Simulation summary

Formula  Space group  Case  Theory  Remark  Energy of formation [eV per atom]  measured
hexagonal TaNbC<sub>2</sub>  P-6m2  -  DFT-r2SCAN  -  -0.59  -
tetragonal FeMn<sub>3</sub>PtNi<sub>3</sub>  P-4m2  -  PET-OMat-S (machine-learned potential)  -  -0.08  -
tetragonal GeSnSeTe  P4/mmm  -  PET-MAD-S 1.6 (machine-learned potential)  -  -0.17  -
orthorhombic Ge<sub>3</sub>Si<sub>7</sub>  Imm2  -  SevenNet-0 (machine-learned potential)  -  -0.01  -
tetragonal InAlPAs  P-4m2  -  PET-MAD-S 1.6 (machine-learned potential)  -  -0.50  -
hexagonal Ti<sub>3</sub>Co<sub>3</sub>SnSi<sub>2</sub>  P-62m  -  MACE-MPA-0 (machine-learned potential)  -  -0.63  -
beta-RuP<sub>4</sub>  -  -  DFT-PBE  doubtful: it includes the strain energy of another functional's geometry  -0.46  -
cubic NaSi  Pm-3m  -  DFT-r2SCAN  doubtful: it includes the strain energy of another functional's geometry  0.47  -
tetragonal Pb<sub>2</sub>ZrHfO<sub>6</sub>  P4mm  -  DFT (LDA)  doubtful: it includes the strain energy of another functional's geometry  -2.81  -
orthorhombic TiCoNi<sub>2</sub>Al<sub>2</sub>  Amm2  -  PET-OMat-S (machine-learned potential)  -  -0.47  -
trigonal W<sub>2</sub>V<sub>2</sub>Se<sub>3</sub>Te<sub>5</sub>  P3m1  -  rev-vdW-DF2  -  -0.33  -
BaSnZr2O6  Cmcm  -  MS2  doubtful: it includes the strain energy of another functional's geometry  -3.04  -
tetragonal NaCuF<sub>2</sub>  P4/mmm  -  r2SCAN+D3(BJ)  doubtful: it includes the strain energy of another functional's geometry  -1.96  -
trigonal WReS<sub>3</sub>Se  P3m1  -  PBE+D3(BJ)  -  -0.55  -
cubic Ag<sub>2</sub>NiSn  F-43m  -  DFT-PBEsol  -  0.02  -
Hf2Zr2NbO10  R-3m  -  DFT-PBEsol  -  -3.26  -
rhombohedral ZrTiN<sub>2</sub>  R-3m  -  LAK  doubtful: it includes the strain energy of another functional's geometry  -1.77  -
hexagonal CaGa<sub>2</sub>  P6/mmm  initial symmetry P-3m1  DFT-PBEsol  -  -0.51  CaGa2 (P63/mmc): formation enthalpy -0.402 eV per atom (give or take 0.05, at 298 K, by liquid-gallium solution calorimetry)
ScGaAl2O6  R3  -  revPBE  -  -2.61  -
monoclinic ZrTi<sub>5</sub>N<sub>6</sub>  C2/m  -  PET-OMat-S (machine-learned potential)  -  -1.76  -
Y2Sc2InN5  C2/m  -  DFT (LDA)  -  -1.73  -
monoclinic Zr<sub>2</sub>SiN<sub>4</sub>  Pm  -  SevenNet-l3i5+D3(BJ) (machine-learned potential)  doubtful: it relaxed to a cell whose proportions differ from the given one's by over 8%  -1.15  -
ScInTl2F6  Fm-3m, cubic  -  DFT (LDA)  doubtful: it includes the strain energy of another functional's geometry  -2.68  -
monoclinic Hf<sub>3</sub>TaTi<sub>4</sub>Si<sub>8</sub>  Pm  -  WC  doubtful: it includes the strain energy of another functional's geometry  -0.81  -